Computed values

With HSE06, we obtain for a neutral Cu-on-Ga antisite (Cu_{Ga}) in CuGaZr (space group Imm2) (24-atom host supercell, chemical potentials taken from the elemental phases) (remark: doubtful: it includes the strain energy of another functional's geometry) a formation energy of 1.6 eV.
With r2SCAN, we obtain for Ba₂Bi₂In₂P(010) surface (space group C2/m) (6.5 Å thin film) a mean distance to the nearest neighbour of 2.845 Å, a distance between the film's outermost nuclei of 4.386 Å and a shortest distance between two atoms of 2.469 Å.
Calculations on AgBaCrTe₃(001) surface (space group P2₁/m) (9.5 Å thin film) with WC yield a magnetic moment of 0.5 μB/atom.
With r2SCAN, we obtain for the (10-10) surface of Sr3RhIn3Sn2 (space group P-62m) (13.3 Å film) a surface energy of 0.7 J/m2.
Measurements on CdO3Sn (perovskite structure, Pnma) find a longitudinal speed of sound of 6.33 km/s (polycrystal) and a transverse speed of sound of 3.38 km/s (polycrystal). With MACE-MPA-0 (machine-learned potential), we obtain for CdO₃Sn (space group P2₁/m) a shear modulus (Hill average) of 27.65 GPa, a Young's modulus (Hill average) of 75.67 GPa, a Poisson's ratio (Hill average) of 0.368, a longitudinal speed of sound in a polycrystal of 4.729 km/s, a transverse speed of sound in a polycrystal of 2.159 km/s and an elastic Debye temperature of 289.8 K.
Calculations on Fe₂NNiZn (space group P4/mmm) with r2SCAN yield a density of states within about 0.4 eV of the Fermi level of 0.517 states/eV per atom, a spin polarisation near the Fermi level of -58.00 % and a largest spin moment on one atom of 2.473 μB.
With PBEsol, we obtain for Hf2O (space group Pnnm) a density of states within about 0.4 eV of the Fermi level of 0.369 states/eV per atom, a shear modulus (Hill average) of 117.0 GPa, a Young's modulus (Hill average) of 289.5 GPa, a Poisson's ratio (Hill average) of 0.237, a longitudinal speed of sound in a polycrystal of 4.957 km/s and a transverse speed of sound in a polycrystal of 2.911 km/s.
With HLE16, we obtain for a (100)-oriented slab of BaBiCdF (thickness ≈ 9 Å, indices referred to the ordered cell) an ionization potential of 3.6 eV.
With r2SCAN+D3(BJ), we obtain for P at the O position (P_{O}) (next to 2 Al and 2 Mg) in calcium titanate-type Al₂MgO₄ (1 out of 40) (remark: doubtful) a calculated widest gap near the Fermi level of 2.210 eV.
Experimentally, MnSnTe4Tl2 (I-42m) has a = 8.45 Å. With r2SCAN, we obtain for MnSnTe₄Tl₂ (space group I-42m) (remark: not the ground state) a lattice constant a of 8.660 Å and a lattice constant c of 7.127 Å.
Calculations on Cu at the Zn position (Cu_{Zn}) in AgZn₂Zr (space group P4/mmm) (1 out of 16) with OFR2 yield a density of states within about 0.4 eV of the Fermi level of 0.574 states/eV per atom.
Calculations on AuIn₂Pd (space group Fm-3m) with TM yield a density of states within about 0.2 eV of the Fermi level of 0.246 states/eV per atom and a mean Fermi velocity of 11.64 10⁵ m/s.
With HSE06, we obtain for LaN₂OTa(010) surface (space group P2₁/m) (5.8 Å thin film) an ionization potential of 4.7 eV.
Calculations on Al3SbAs2 (space group Cmcm) with r2SCAN yield a density of states within about 0.4 eV of the Fermi level of 0.267 states/eV per atom, a shear modulus (Hill average) of 32.35 GPa, a Young's modulus (Hill average) of 85.58 GPa, an energy of mixing from AlAs and AlSb in the P63/mmc structure of 22.03 meV/atom, a Poisson's ratio (Hill average) of 0.323 and a longitudinal speed of sound in a polycrystal of 5.017 km/s.
Experiment gives W (Pm-3n) a volume of 16.42 Å³/atom (diffraction). With MACE-MPA-0 (machine-learned potential), we obtain for A15 W a volume of 16 Å³/atom.
With BEEF-vdW, we obtain for a neutral O interstitial in Zr6Pb2O (space group P4/mnc) (36-atom cell, from the pure elements) (remark: doubtful: it includes the strain energy of another functional's geometry) a formation energy of -2.7 eV.
With MS-PBEl, we obtain for a neutral Hf-on-Y antisite (Hf_{Y}) in HfN₃Y₂ (space group I4/mmm) (30 atoms per supercell) a density of states within about 0.4 eV of the Fermi level of 0.194 states/eV per atom.
With HSE06, we obtain for the (10-10) surface of Pd6Ge2Sb (space group P-62m) (12.3 Å film) a work function of 4.5 eV.
With PBEsol, we obtain for Nb₆PdW (space group I4/mmm) a bulk modulus of 206 GPa.
With HSE06, we obtain for ordered Cd₀.₈Hg₀.₂S (space group Imm2) a formation energy of -0.6 eV/atom.
Calculations on CrIr(101) surface (space group P4/mmm) (8.6 Å thin film) with r2SCAN (remark: doubtful: the cells may be in different spin or electronic states, so their differences needn't come from the stated change) yield a surface energy of 2.5 J/m2.
With HSE12, we obtain for GeNa₂O₃ (space group Cm) a calculated widest gap near the Fermi level of 5.422 eV and a calculated gap between filled and empty levels of 5.422 eV.
With PBEsol, we obtain for AsI₆Li₂Tl(10-10) surface (space group R-3) (8.3 Å thin film) a surface energy of 0.1 J/m2.
Calculations on ordered Mg₀.₅Hg₀.₅S(010) surface (space group Cm) (5.7 Å thin film) with HSE06 yield an electron affinity of 3.2 eV.
With PET-OMat-S (machine-learned potential), we obtain for Hg at the Al position (Hg_{Al}) (site 6 of 6) in ordered AlAs₀.₈₇₅Sb₀.₁₂₅ (space group Pmm2) (1 out of 16) a substitution energy of 1.5 eV.
Calculations on Pd substituting for Cu in orthorhombic Cu2GeSe3 (space group Imm2) (1 in 10) with r2SCAN yield a density of states within about 0.4 eV of the Fermi level of 0.259 states/eV per atom.
With LDA, we obtain for B₂MoNi(001) surface (space group Pnma) (13.4 Å thin film) (remark: doubtful: it includes the strain energy of another functional's geometry) a surface energy of 2.6 J/m2.
Calculations on the (11-20) surface of VTa2NbC4 (space group R3m) (6.2 Å film) with r2SCAN yield a surface energy of 3.3 J/m2.
Calculations on W at the Cr position (W_{Cr}) in CrHf₂Si₂ (space group P4/mbm) (1 out of 6) with HSE06 yield a density of states within about 0.4 eV of the Fermi level of 0.298 states/eV per atom.
Calculations on a neutral In vacancy (V_{In}) in Ca₅Cu₂In (space group Fmmm) (32 atoms per supercell) with vdW-DF2 yield a density of states within about 0.4 eV of the Fermi level of 0.766 states/eV per atom.
With r2SCAN, we obtain for Zr at the La position (Zr_{La}) (8-fold site) in La₅Mg₄Sr (space group P4/mmm) (1 out of 20) a density of states within about 0.4 eV of the Fermi level of 1.094 states/eV per atom.
With r2SCAN, we obtain for a neutral Cd vacancy (V_{Cd}) (site 1 of 3) in Cd₃Mg₂Se₂Te₃ (space group Imm2) (30-atom host supercell, chemical potentials taken from the elemental phases) a formation energy of 3.5 eV.